rhombohedral Ca3SiO5 (R3m), N substituting for O (site 1 of 9), 1 in 15; PBE+D3(BJ) (remark: doubtful: it includes the strain energy of another functional's geometry); substitutional energy 5.14 eV
Zn2AsBr (R3m); r²SCAN+rVV10; average volume per atom 24.8 A^3/atom
GeSi5N8 (I-4), B substituting for Si (site 2 of 2), 1 in 10; PBE; substitutional energy 2.47 eV
BiSbSeTe₂ (R3m); r²SCAN+rVV10; hole effective mass (harmonic mean over directions) 0.068 mₑ
GaInSSe (P3m1), two-dimensional (2D) nanosheet, 1 layer; PBE+D3; E_f -0.53 eV/atom
Ga₃PAs₂ (Imm2), (010) surface, 5.9 Å film; r2SCAN; computed E_gap 0.67 eV
NaCl-type LuS; r2SCAN; density of states within about 0.4 eV of the Fermi energy 0.388 states/eV per atom
Be4ReGa (F-43m); PBE; density of states within about 0.4 eV of the Fermi energy 0.485 states/eV per atom
NiSi2 (Fm-3m), Pt substituting for Ni, 1 in 8; PBEsol; density of states within about 0.4 eV of the Fermi energy 0.287 states/eV per atom
Al₃PAs₂ (Imm2), neutral P vacancy, 30-atom cell; PBE+D3; total spin moment per cell 0.999 Bohr magnetons; maximum spin magnetic moment on a single atom 0.071 Bohr magnetons
ZrHf₄C₅ (R3̄m), neutral Hf vacancy (site 1 of 2), 30-atom cell, from the pure elements; PET-MAD-S 1.6 (machine-learned potential); formation enthalpy 9.40 eV
orthorhombic tridymite (SiO₂) (C222₁); PBEsol; unit-cell parameter a 4.971 angstrom; unit cell dimension b 8.843 angstrom; lattice parameter c 8.324 angstrom; theoretical density 2.181 g/cm3; mean distance to the closest neighbouring atom 1.625 angstrom; shortest interatomic distance 1.619 angstrom; vs measured: a = 5.034, b = 8.755, c = 8.212 Å (diffraction, on the paper's own axes), density = 2.26 g/cm³ (α-tridymite)
Al₂AsP (P4̄m2), S-for-P substitution, 25% S; PBE; unit-cell parameter a 3.973 angstrom; lattice parameter c 5.605 angstrom; ⟨d⟩ from the doped site to its 4 NNs 2.465 angstrom; per-atom volume change ΔV/V0 -0.436 %
Ge₃Si (Cm), neutral Si-on-Ge antisite defect (site 8 of 9), 36-atom cell, Ge-rich; WC (remark: doubtful: it includes the strain energy of another functional's geometry); formation enthalpy 0.02 eV
Zn₃Cd₂S₃Te₂ (R3m); r²SCAN+D4 (remark: doubtful: it includes the strain energy of another functional's geometry); E_f -0.69 eV/atom
open-framework Si (Si24) (Cmcm), neutral Si vacancy (site 2 of 3), 60-atom cell, from the pure elements; PBEsol; formation enthalpy 3.61 eV
altaite (PbTe), neutral F interstitial, 32-atom cell, Te-rich; r²SCAN+rVV10 (remark: doubtful: it includes the strain energy of another functional's geometry); formation enthalpy -2.37 eV
Al4PAs2Sb (Cm); PBEsol; mean separation ⟨d⟩ between aluminum and its 4 closest neighbors 2.489 angstrom
Ge₂SnN₄ (Pm); PBEsol; computed E_gap 1.12 eV
Al₄GaAs₃Sb₂ (Cm); r2SCAN; unit-cell parameter a 7.193 angstrom; unit cell dimension b 20.75 angstrom; lattice parameter c 4.151 angstrom
Ga₄Sb₃As (P4̄3m); LDA (remark: doubtful: it includes the strain energy of another functional's geometry); E_f -0.14 eV/atom
MgS (P6₃mc), (101̄0) surface, 3.5 Å film; PBE; mean distance to the closest neighbouring atom 2.291 angstrom; shortest interatomic distance 2.218 angstrom
Zr₄Hf₃C₂N₅ (I4mm); RPBE; density of states within about 0.4 eV of the Fermi energy 0.264 states/eV per atom
Pb₅SeTe₄ (R3̄m); PBEsol; computed smallest direct gap 0.561 eV
MoTaSSe₃ (P3m1), neutral Mo vacancy, 24-atom cell, from the pure elements; PET-MAD-S 1.6 (machine-learned potential) (remark: doubtful: it includes the strain energy of another functional's geometry); formation enthalpy 5.25 eV
PtRu (P6̄m2), (112̄0) surface, 5.5 Å film; PET-OMat-S (machine-learned potential); surface energy γ 2.29 J/m²
M'-type TaYO₄, (010) surface, 16.3 Å film; HSE06@PBE; ionization potential 8.85 eV
Sc₃SbTe₆, two-dimensional (2D) nanosheet; HSEsol; ionization potential 5.97 eV
AlScGaInO₆ (R3); MACE-MPA-0 (machine-learned potential); G_VRH 80.62 GPa; Young's modulus (Voigt–Reuss–Hill average) 210.8 GPa; second-order elastic constant C11 312.0 GPa; second-order elastic constant C12 144.8 GPa; second-order elastic constant C13 109.3 GPa; second-order elastic constant C33 297.7 GPa
thortveitite-type Y₂Si₂O₇; PBEsol (remark: doubtful: it includes the strain energy of another functional's geometry); E_f -3.27 eV/atom
GeSiO₄ (Pmn2₁), (100) surface, 4.2 Å film; PBEsol; ionization potential 7.28 eV
Al₇CuCa₂ (P4mm), neutral Ca vacancy (next to 16 Al), 40-atom cell; r2SCAN; density of states within about 0.4 eV of the Fermi energy 0.280 states/eV per atom